monoclinic CuF2, (010) slab, film thickness 7.0 Å / GGA-PBE (remark: doubtful) / computed VBM–CBM gap 0.00 eV
HfTiN2 (hafnium titanium nitride) (space group P-3m1), (10-10) slab, film thickness 5.3 Å / GGA-PBEsol / computed VBM–CBM gap 0.00 eV
3R-NbS2, nanosheet, 1-layer-thick film / RPBE / computed VBM–CBM gap 0.00 eV; vs measured: bulk NbS2 (2H, P63/mmc): band gap 0 eV (a metal, no gap)
GaAl4P3As2 (space group Imm2), (100) surface, 4.0 Å film / GGA-PBE / computed VBM–CBM gap 2.11 eV
GaAlN2, (11-20) film, about 8 Å thick, with In for the outermost Al / HSE06@PBE / computed VBM–CBM gap 2.52 eV
zinc-blende SiGe (space group F-43m), (110) surface, 21.8 Å film, hydrogen-capped / GGA-PBE / computed VBM–CBM gap 0.80 eV; vs measured: Si0.5Ge0.5 (alloy, amorphous): optical gap 1.43 eV (film, hydrogenated a-Si,Ge:H, about 50 at.% Ge, magnetron sputtered, Tauc plot)
GeSiO4 (space group Cmmm), (010) slab, film thickness 12.3 Å / HSE / computed VBM–CBM gap 3.94 eV
HfMoO5 (hafnium molybdenum oxide) (space group Pmn21), (100) slab, film thickness 3.8 Å / PBE0@PBE / computed VBM–CBM gap 4.91 eV
GeHfSiO6 (space group P1) / revPBE / computed VBM–CBM gap 4.64 eV
FeSb2 (iron antimonide) (space group Pnnm), (010) slab, film thickness 9.6 Å / GGA-PBEsol (remark: doubtful) / computed VBM–CBM gap 0.00 eV; vs measured: bulk FeSb2 (marcasite, orthorhombic Pnnm): band gap 0.03 eV (single crystal, four-probe resistivity)
ZrTiGeSi3 (space group C2), (100) slab, film thickness 6.5 Å / DFT-LDA / computed VBM–CBM gap 0.00 eV
ScGaYAlN4 (space group Pm) / GW (G0W0@PBE) / computed VBM–CBM gap 2.75 eV
Sb4S3Te3 (space group Cm), nanosheet, 1-layer-thick film / DFT-LDA / computed VBM–CBM gap 0.84 eV
InGaScAlO6 (space group R3) / GGA-PBE / computed VBM–CBM gap 3.17 eV
Y4InN5 (yttrium indium nitride) (space group Immm) / HSE06@PBE / computed VBM–CBM gap 1.89 eV
diamond cubic Si (space group Fd-3m) / HSE03 / computed VBM–CBM gap 1.02 eV; vs measured: band gap 1.11 eV (300 K)